SnGe (space group P6₃mc, hexagonal), [0001] axis strained uniaxially by -1.2%
functional: r²SCAN
volume: 29 Å³/atom

Li₂Fe₃TeO₈ (space group P6₃mc, hexagonal)
functional: PBE
volume: 11 Å³/atom

wurtzite GaN (space group P63mc), -2% biaxial strain in the (0001) plane
functional: PET-OMat-S (machine-learned potential)
volume: 11 Å³/atom
measured: unstrained GaN (P63mc): volume = 11.52 Å³/atom (diffraction)

Ca₃La₃Sn₂ (space group Pmmm, orthorhombic), (001) in-plane biaxial strain of -4.5%
functional: PBEsol
volume: 29 Å³/atom

Sn₄PtS₂Se₈ (space group P3m1, trigonal)
functional: rev-vdW-DF2
volume: 24 Å³/atom

Zr2N2S (space group P63/mmc), at 4.5 GPa
functional: PET-MAD-S 1.6+D3(BJ) (machine-learned potential)
volume: 14 Å³/atom
measured: Zr2N2S (P63/mmc) at ambient pressure: volume = 14.47 Å³/atom (diffraction)

titanium (space group Fm3̄m, cubic)
functional: GFN1-xTB (tight binding)
volume: 18 Å³/atom
measured: Ti (P63/mmc): volume = 17.66 Å³/atom (diffraction)

Li₁₂Mg₁₆Eu (space group I4̄3m, cubic)
functional: PBE+U
volume: 22 Å³/atom

spinel MgGa2O4 (space group Fd-3m)
functional: GFN1-xTB (tight binding)
volume: 11 Å³/atom

VTaC₂ (space group P6̄, hexagonal), at 15 GPa
functional: PET-MAD-S 1.6 (machine-learned potential)
remark: doubtful: it relaxed to a cell whose proportions differ from the given one's by over 8%
volume: 10 Å³/atom

hexagonal cadmium telluride
functional: PBE+D3
volume: 35 Å³/atom
measured: CdTe (F-43m): volume = 34.01 Å³/atom (diffraction)

molybdenum diarsenide (space group C2/m, monoclinic)
functional: PBE
volume: 17 Å³/atom
measured: MoAs2 (C2): volume = 16.77 Å³/atom (diffraction)